Ba2SnS4 [Ama2, orthorhombic]; PBEsol; static k value 11.5
BaCdOSe [P6_3mc, hexagonal], +1.5% equibiaxial strain in (0001); r²SCAN; strain along the (0001) plane normal -1.648 %
B6P [R-3m, rhombohedral], pressurized to 15 GPa; HSEsol (remark: doubtful: the k-points may have missed a band edge, or a crossing of bands); computed energy gap 3.38 eV; vs expt.: B6P (R-3m) at ambient pressure: band gap = 3.3 eV (300 K, indirect)
RhZn2Al [I-4m2, tetragonal]; r2SCAN+SOC; electronic density of states near the Fermi level (within about 0.2 eV) 0.313 states/eV per atom; Fermi-surface average of vF 6.264 10⁵ m/s
Cu8Ga [I4/mmm, tetragonal]; PBEsol; bulk modulus K 161 GPa
3R-NbS2 [R3m, rhombohedral], under +1.5% shear between [11-20] and [1-100]; optB88-vdW; electronic density of states near the Fermi level (within about 0.2 eV) 0.973 states/eV per atom; Fermi-surface average of vF 2.129 10⁵ m/s; E_strained − E_unstrained 0.749 meV per atom; shearing stress (τ) 0.810 GPa
CaScSe2 [R-3m, rhombohedral]; rVV10; computed energy gap 0.00 eV
β-NiMn, +3% uniaxial deformation along [001]; LDA; electronic density of states near the Fermi level (within about 0.2 eV) 0.827 states/eV per atom; Fermi-surface average of vF 3.183 10⁵ m/s; degree of spin polarisation around EF -56.22 %; maximum local spin moment 3.352 Bohr magnetons
Pb2SeTe [Pmm2, orthorhombic]; PBEsol (remark: without LO-TO splitting); ω_max(Γ) 88 cm^-1
Hf2N2O [I4/mmm, tetragonal]; r²SCAN; C33 288.0 GPa; C44 22.89 GPa; Poisson's ratio (Voigt–Reuss–Hill average) 0.377; longitudinal sound speed in the polycrystalline material 5.503 km s⁻¹; isotropic aggregate VS 2.443 km s⁻¹; Debye temperature from elastic constants 318.3 K
KAlSi [P-6m2, hexagonal]; r²SCAN; formation energy -0.10 eV/atom
SnGe2C [R3m], at 4 GPa; HSE06; mean atomic volume 18.5 Å³/atom
SrRu2SiGe [I4mm]; PBEsol (remark: doubtful: it relaxed to a cell whose proportions differ from the given one's by over 8%); mean atomic volume 18.2 Å³/atom
In4AlN5 [Imm2], -1.2% uniaxial strain along [010]; PBEsol; mean atomic volume 14.3 Å³/atom
CdSnZn2Te4 [I-4, tetragonal], -0.75% uniaxial deformation along [001]; PBEsol; softest optical mode frequency at q = 0 (negative if unstable) 25.38 cm^-1
SrYScTe4 [P2/m, monoclinic]; PBEsol; CBM effective mass 0.35 m_e
alpha-PbO2-type GeO2 [Pbcn, orthorhombic]; r2SCAN+D3(BJ); static k value 12.8; vs expt.: GeO2 (P42/mnm): static permittivity = 14.5 (single crystal, in the basal plane, infrared reflectance)
TiNbSiC [P6_3mc, hexagonal]; r²SCAN; computed energy gap 0.00 eV
KGaS2 [I4/mcm, tetragonal]; HSE06; D_calc 3.031 g cm⁻³; mean nearest-neighbor separation 2.514 Å; length of lattice vector a 7.781 Å; c 6.259 Å; average distance from the S site to its 2 nearest neighbors 2.309 Å
KInSi [P-6m2, hexagonal]; PET-MAD-S 1.6 (machine-learned potential); Hill-averaged shear modulus GH 22.62 GPa; isotropic Young's modulus in the Voigt–Reuss–Hill (VRH) scheme 55.39 GPa; C11 95.83 GPa; C12 32.02 GPa; C13 2.24 GPa; C33 56.91 GPa
WNbMo3 [R3m]; MACE-MPA-0 (machine-learned potential) (remark: without LO-TO splitting); ω_max(Γ) 244 cm^-1
Ti4Ru3Cu [Pmmm, orthorhombic], in the Ti4Co3Cu lattice; PBEsol (remark: without LO-TO splitting); ω_max(Γ) 346 cm^-1
Mg3TiAg4 [P4/mmm, tetragonal]; SOGGA; mean atomic volume 17.3 Å³/atom
Y4Te3 [R-3m]; PET-OMAD-S (machine-learned potential); Hill-averaged shear modulus GH 26.14 GPa; isotropic Young's modulus in the Voigt–Reuss–Hill (VRH) scheme 68.28 GPa; C11 89.91 GPa; C12 26.41 GPa; C13 53.21 GPa; C33 91.82 GPa
Y2PtAu [Amm2, orthorhombic], in the Y2PtCu lattice; r²SCAN; mean nearest-neighbor separation 2.841 Å; average distance from the Au site to its 9 nearest neighbors 2.942 Å
CaIr2SiGe [I4mm, tetragonal]; PBEsol (remark: without LO-TO splitting); ω_max(Γ) 414 cm^-1
TiTaMnNi [F-43m, cubic], +1% equibiaxial strain in (001); PET-MAD-S 1.6 (machine-learned potential); mean atomic volume 13.7 Å³/atom
Be4TeS3 [Pm, monoclinic]; MACE-MPA-0+D3(BJ) (machine-learned potential); mean atomic volume 17.5 Å³/atom
Cd4SSe3 [Pmmm, orthorhombic]; optB86b-vdW; electronic density of states near the Fermi level (within about 0.2 eV) 0.265 states/eV per atom
ZrPt3S8 [P-3m1], on the lattice of Hf3ZrS8; r2SCAN+D3(BJ); mean nearest-neighbor separation 2.437 Å; average distance from the Pt site to its 6 nearest neighbors 2.424 Å
L12 CoPd3; WC; computed energy gap 0.00 eV
CaAu2Al [P63/mmc]; PBEsol (remark: without LO-TO splitting); ω_max(Γ) 265 cm^-1